MnRe3Ga4Si4 (I4mm) was studied in r2SCAN, where its volume per atom equals 13.3 Å³/atom.

Within PBEsol, Hf1 S5 Se3 Sn3 (R3m) is found to have a volume per atom of 24.2 Å³/atom.

Cr1 Ir3 (Pm-3m) (uniaxial [111] strain of +2%) was studied in r2SCAN, where its volume per atom equals 14.0 Å³/atom.

Within HSEsol, Rh6 V1 W1 (P4/mmm) is found to have a volume per atom of 13.3 Å³/atom.

4H-silver (P6₃/mmc) ((0001) in-plane biaxial strain of -2%) was studied in LDA, where its volume per atom equals 15.7 Å³/atom. In the lab, unstrained Ag (P63/mmc) shows a volume of 18.04 Å³/atom (diffraction).

Within r2SCAN+D4, Be2 Cd1 Te4 Zn1 (I-4) is found to have a volume per atom of 26.5 Å³/atom.

Within r2SCAN+D3(BJ), SrSiAs2 (I-42d) is found to have a volume per atom of 24.9 Å³/atom.

Au1 In1 Mg4 (I422) was studied in r2SCAN, where its volume per atom equals 21.7 Å³/atom.

Al7 Ru1 (Cmmm) was studied in PET-OMAD-S (machine-learned potential), where its volume per atom equals 14.9 Å³/atom.

Au2 Cs2 Se1 Te3 Zn2 (Cm) was studied in HSE06, where its volume per atom equals 34.6 Å³/atom.

Within PET-OMat-S (machine-learned potential), S3 Se1 Te1 Zn5 (R3m) ((10-10) in-plane biaxial strain of -1.5%) is found to have a volume per atom of 22.2 Å³/atom.

Within SevenNet-0 (machine-learned potential), F6 Ga1 Nb1 (P312) ((0001) in-plane biaxial strain of -0.8%) (remark: doubtful: it relaxed to a cell whose proportions differ from the given one's by over 8%) is found to have a volume per atom of 18.8 Å³/atom.

Within SG4, L12 HfPt₃ ((001) in-plane biaxial strain of -1.5%) is found to have a volume per atom of 15.5 Å³/atom. In experiments on unstrained HfPt3 (P63/mmc), the volume is 15.83 Å³/atom (diffraction).

Within PBEsol, Au4 Cs1 I2 Rb5 (C2) is found to have a volume per atom of 44.3 Å³/atom.

Fe2CoGe (P4/mmm) (+0.5% biaxial strain in the (100) plane) was studied in PBEsol, where its volume per atom equals 11.3 Å³/atom.

Within PBEsol+D3, HgTe (F-43m) is found to have a volume per atom of 33.4 Å³/atom. In experiments on it, the volume is 33.70 Å³/atom (diffraction).